Simulation summary

## AlInAs2 [P-3m1], Sn replacing As, dopant: Sn, 12.5%
r2SCAN results
lattice constant a: 3.891 Å
lattice constant c: 6.591 Å
mean distance from the doped site to its 6 nearest neighbours: 2.956 Å
change in volume per atom: 4.165 %

## Al5In2P7 [Cm], Si replacing Al (site 5 of 5), substituted fraction x = 1/15
PBE results
lattice constant a: 6.884 Å
lattice constant b: 3.982 Å
lattice constant c: 22.84 Å
mean distance from the doped site to its 4 nearest neighbours: 2.344 Å
change in volume per atom: -0.455 %

## Ga2Te5 (digallium pentatelluride) [I4/m]
r2SCAN results
lattice constant a: 8.147 Å
lattice constant c: 6.919 Å
measured: a = 7.913, c = 6.848 Å (X-ray diffraction)

## rutile-type osmium dioxide
PBEsol results
lattice constant a: 4.471 Å
lattice constant c: 3.193 Å
density: 11.56 g/cm³
mean distance to the nearest neighbour: 1.953 Å
shortest distance between two atoms: 1.953 Å
measured: a = 4.499, c = 3.186 Å (powder XRD), density = 11.4 g/cm³ (tetragonal, 298 K)

## MoWS3Te [P3m1]
PBE+D3(BJ) results
lattice constant a: 3.237 Å
lattice constant c: 24.91 Å

## HfTiO4 [Pmma], Pd substituting for Ti, 1 in 4
r2SCAN results
lattice constant a: 3.914 Å
lattice constant b: 3.908 Å
lattice constant c: 9.977 Å
mean distance from the doped site to its 6 nearest neighbours: 2.008 Å
change in volume per atom: 0.570 %

## Ni3CoFe2 [C2]
PBE results
lattice constant a: 4.362 Å
lattice constant b: 7.511 Å
lattice constant c: 4.385 Å
density: 8.585 g/cm³
mean distance to the nearest neighbour: 2.478 Å
β of the conventional cell: 111.0 °

## ε-SnAg3
PBEsol results
lattice constant a: 4.786 Å
lattice constant b: 5.924 Å
lattice constant c: 5.124 Å
density: 10.11 g/cm³
mean distance to the nearest neighbour: 2.917 Å
shortest distance between two atoms: 2.909 Å
measured: a = 2.99, c = 4.81 Å (on the paper's own axes), density = 9.83 g/cm³ (aged filings)

## Na2S3 [Cmc21]
r2SCAN results
lattice constant a: 6.905 Å
lattice constant b: 9.014 Å
lattice constant c: 6.789 Å
density: 2.234 g/cm³
mean distance to the nearest neighbour: 2.408 Å
mean distance from S to its nearest neighbour: 2.087 Å

## WTaSe4 [Cm]
PBE+D3(BJ) results
lattice constant a: 12.66 Å
lattice constant b: 3.358 Å
lattice constant c: 5.821 Å
density: 9.247 g/cm³
mean distance to the nearest neighbour: 2.551 Å
β of the conventional cell: 98.90 °
measured: W0.50Ta0.50Se2 (alloy, CdCl2 type, R-3m): density = 8.999 g/cm³ (powder, X-ray density)

## SnSi5C6 [R3], Sb replacing Sn, substituted fraction x = 1/4
PBEsol results
lattice constant a: 5.470 Å
lattice constant c: 15.53 Å
mean distance from the doped site to its 4 nearest neighbours: 2.107 Å
change in volume per atom: 0.113 %

## SrCuH3 [Pm-3m], Cd replacing Cu, substituted fraction x = 1/8
PBEsol results
lattice constant a: 3.756 Å
mean distance from the doped site to its 6 nearest neighbours: 2.071 Å
change in volume per atom: 4.118 %

## Cd4Zn2Se3Te3 [Cm], Al substituting for Cd (site 4 of 4), 25% Al
PBE results
lattice constant a: 16.26 Å
lattice constant b: 4.518 Å
lattice constant c: 10.27 Å
mean distance from the doped site to its 4 nearest neighbours: 2.586 Å
change in volume per atom: -1.481 %

## In8TeSSe6 [Cm], Zn replacing In (site 4 of 8), dopant: Zn, 12.5%
r2SCAN+D3(BJ) results
lattice constant a: 33.58 Å
lattice constant b: 4.048 Å
lattice constant c: 6.994 Å
mean distance from the doped site to its 4 nearest neighbours: 2.497 Å
change in volume per atom: -3.142 %

## AlInPAs [Pmm2], -1.5% (001) epitaxial strain, {001} in tetragonal indexing
PBE results
lattice constant a: 4.044 Å
lattice constant b: 4.072 Å
lattice constant c: 5.931 Å

## NiPtIr2Si4 [Pm], Ga replacing Si (site 4 of 4), dopant: Ga, 6.25%
PBE results
lattice constant a: 5.440 Å
lattice constant b: 3.474 Å
lattice constant c: 6.064 Å
mean distance from the doped site to its 8 nearest neighbours: 2.620 Å
change in volume per atom: 0.661 %